DFT results

formula  symmetry  case  functional  result  observed
LiNbO3-type gallium ferrite  #161  -  r²SCAN+U  volume 9.9 Å³ per atom  -
LuTlRb₂F₆  #225  -  HSE  calculated band gap 5.73 eV  -
alpha-antimony trioxide  -  -  r²SCAN  electronic permittivity 4.41  -
Na₂CsPS₄  #121  -  r²SCAN  volume 27.3 Å³ per atom  -
CdPd₅P  #123  -  GGA-PBEsol  resistivity at 300 K of a square wire 8 nm wide 21.2 μΩ cm  -
HgAs₂O₆  #193  -  r²SCAN+rVV10  density 7.24 g/cm³; cohesive energy 3.86 eV/atom  -
SrMg5  P6/mmm  -  r²SCAN  net magnetic moment 0.00 μB per atom  -
Th₂SiI₂  #164  -  rev-vdW-DF2  net magnetic moment 0.00 μB per atom  -
cesium potassium antimonide  #225  -  an independent-particle absorption spectrum (r²SCAN, shifted to HSE06's gap)  photon energy at which absorption reaches 1 per μm 1.65 eV; electronic permittivity by independent particles 6.58; spread of the onset of absorption between polarisations 0.00 eV; calculated height of the onset of absorption above the band gap 0.04 eV  -
K₅Sb₄  #12  -  r²SCAN+rVV10  least plasma energy over polarisations 0.43 eV; share of sunlight that a flat surface absorbs 75 %; plasmonic quality −ε1/ε2 at 555 nm 0.00; reflectance at 555 nm 26 %; transmittance of daylight through a film 10 nm thick 58 %; contrast of the reflectance between polarisations at 555 nm 30 points  -
PtPdLi₂  #187  -  optB86b-vdW  volume 13.7 Å³ per atom  -
Pt₄Ba₂Sb₂S  #164  -  GGA-PBEsol  density 10.36 g/cm³; states at Fermi level 0.26 per eV per atom  -
Ta₂ZrC₂  #166  -  GGA-PBEsol  resistivity at 300 K 14.5 μΩ cm  -
NbKB₂O₆  #31  -  r²SCAN+rVV10  volume 13.2 Å³ per atom  -
NbGaSr₂O₆  #87  -  r²SCANh  volume 12.2 Å³ per atom  -
Tl₂TeCl₆  #225  -  r²SCAN  volume 29.1 Å³ per atom  volume 28.68 Å³/atom (diffraction)
half-Heusler NiTiGe  -  -  r²SCAN  volume 14.8 Å³ per atom  -
PbBa₂TeO₆  #148  -  HSE  calculated band gap 3.22 eV  -
silicon diselenide  #33  -  r²SCAN+rVV10  mean electron effective mass 0.78 electron masses  -
CsSnCl3  Cmc21  -  r²SCAN+rVV10  density 3.46 g/cm³; energy above competing phases 31 meV/atom; cohesive energy 3.33 eV/atom  CsSnCl3 (monoclinic, P21/c): density 3.45 g/cm³ (single crystal, directly measured density)
lead metatantalate  #162  -  HSE  calculated least direct gap 4.34 eV  -
InBr3  C2/m  gap: G0W0, wavelength: 230, thickness: 500  an independent-particle absorption spectrum (r²SCAN+rVV10, shifted to G0W0's gap)  Abbe number 29.9  -
RhFeLa₂O₆  #148  -  r²SCAN+U  density 7.22 g/cm³; energy above competing phases 9 meV/atom  -
SnGa₂CsGe₃Te₂  #38  -  r²SCAN  volume 30.4 Å³ per atom  -
SrGaSn  P3m1  -  r²SCAN  formation energy -0.60 eV per atom  -
Cu₄BaRaAs₄  #65  -  r²SCAN, for the best-conducting or the mean polarisation  energy of the lowest plasmon for the best-conducting or the mean polarisation 1.68 eV  -
zinc ultraphosphate  #14  -  r²SCAN  static dielectric constant 5.4  -
GaGeS  #166  -  r²SCAN  mean electron effective mass 0.17 electron masses  -
rhombohedral antimony triiodide  -  -  r²SCAN+D4  formation energy -0.37 eV per atom  formation enthalpy -100.4 kJ/mol (hexagonal, 298 K)
OsLa₂N₄  #139  -  phonons alone in r²SCAN, at 300 K  mean free path of electrons at 300 K in r2SCAN 4.4 nm  -
SnCaTe₂  #129  -  r²SCAN+rVV10  formation energy -1.09 eV per atom  -
LiYAu2  Fm-3m  -  r²SCAN, from the optical spectrum  plasma energy of the free electrons 6.47 eV  -